## hexagonal Al4Y3Ge2 [P-62m]
SevenNet-l3i5 (machine-learned potential) results
remark: without LO-TO splitting
highest optical phonon frequency at Γ: 315 cm⁻¹

## anhydrite (CaSO4) [Cmcm], +1.6% uniaxial strain along [100]
r2SCAN meta-GGA results
remark: without LO-TO splitting
highest optical phonon frequency at Γ: 1146 cm⁻¹
lab value: unstrained CaSO4 (Cmcm): highest zone-centre phonon 1160 cm⁻¹ (Raman)

## orthorhombic CuPtY2 [Amm2]
DFT (PBEsol) results
remark: without LO-TO splitting
highest optical phonon frequency at Γ: 179 cm⁻¹

## monoclinic Cs5HBr3F [Cm]
r2SCAN meta-GGA results
remark: without LO-TO splitting
highest optical phonon frequency at Γ: 516 cm⁻¹

## monteponite (CdO), -2.25% biaxial strain in (110), no Poisson relaxation
PET-OMAD-S (machine-learned potential) results
remark: without LO-TO splitting
highest optical phonon frequency at Γ: 322 cm⁻¹
lab value: unstrained CdO (rocksalt, Fm-3m): highest zone-centre phonon 262 cm⁻¹ (infrared measurements)

## orthorhombic Ca4TeSeF4 [Cmmm], under biaxial strain of +3% in the (001) plane
r2SCAN meta-GGA results
remark: without LO-TO splitting
highest optical phonon frequency at Γ: 377 cm⁻¹

## In2Ga3As4Sb [R3m], -1% biaxial strain in the (0001) plane
PET-OMAD-S (machine-learned potential) results
remark: without LO-TO splitting
highest optical phonon frequency at Γ: 252 cm⁻¹

## hexagonal Ti2Ge [P63/mmc]
PET-OMat-S (machine-learned potential) results
remark: without LO-TO splitting
highest optical phonon frequency at Γ: 297 cm⁻¹

## triclinic ordered Mg0.5Zn0.5I1.5Br0.5 [P1]
rVV10 results
remark: without LO-TO splitting
highest optical phonon frequency at Γ: 292 cm⁻¹

## trigonal InLuY2Mg2 [P-3m1], under biaxial strain of +1.5% in the (0001) plane
r2SCAN meta-GGA results
remark: without LO-TO splitting
highest optical phonon frequency at Γ: 244 cm⁻¹

## ZnTiN2 [I-42d], +3.38% shear strain between [001] and [100]
r2SCAN meta-GGA results
remark: without LO-TO splitting
highest optical phonon frequency at Γ: 772 cm⁻¹

## orthorhombic Mo2NbC [Cmcm]
r2SCAN meta-GGA results
remark: without LO-TO splitting
highest optical phonon frequency at Γ: 497 cm⁻¹

## tetragonal VNO5 [P4/nmm]
PET-OMat-S+D3(BJ) (machine-learned potential) results
remark: without LO-TO splitting
highest optical phonon frequency at Γ: 998 cm⁻¹

## trigonal GeTe2 [P-3m1]
SevenNet-l3i5 (machine-learned potential) results
remark: without LO-TO splitting
highest optical phonon frequency at Γ: 150 cm⁻¹

## rhombohedral ordered In0.2Ga0.6Al0.2N [R3m], under biaxial strain of -1.6% in the (0001) plane
HSE06 hybrid DFT results
remark: without LO-TO splitting
highest optical phonon frequency at Γ: 810 cm⁻¹

## trigonal ordered Zn0.5Hg0.5Se [P3m1]
SOGGA11 results
remark: without LO-TO splitting
highest optical phonon frequency at Γ: 223 cm⁻¹

## tetragonal Al7CdLa2 [P4mm]
HSE06 hybrid DFT results
remark: without LO-TO splitting
highest optical phonon frequency at Γ: 393 cm⁻¹

## HBr phase III [Cmc21], under 1 GPa
vdW-DF-cx results
remark: without LO-TO splitting
highest optical phonon frequency at Γ: 1819 cm⁻¹

## rhombohedral AlGaNAs [R3m]
PET-OMat-S (machine-learned potential) results
remark: without LO-TO splitting
highest optical phonon frequency at Γ: 647 cm⁻¹

## tetragonal LaSrBa10 [I4/mmm]
r2SCAN meta-GGA results
remark: without LO-TO splitting
highest optical phonon frequency at Γ: 86 cm⁻¹

## SrPd2In [P63/mmc], -0.5% uniaxial strain along [11-20]
DFT (PBEsol) results
remark: without LO-TO splitting
highest optical phonon frequency at Γ: 192 cm⁻¹

## orthorhombic ordered In0.75Al0.25As0.75Sb0.25 [Pmm2]
HSE06 hybrid DFT results
remark: without LO-TO splitting
highest optical phonon frequency at Γ: 339 cm⁻¹

## GaCl2I [C2/m]
r²SCAN+D3(BJ) results
remark: without LO-TO splitting
highest optical phonon frequency at Γ: 415 cm⁻¹

## Cs2Be2PAs [P-6m2]
DFT (PBEsol) results
remark: without LO-TO splitting
highest optical phonon frequency at Γ: 566 cm⁻¹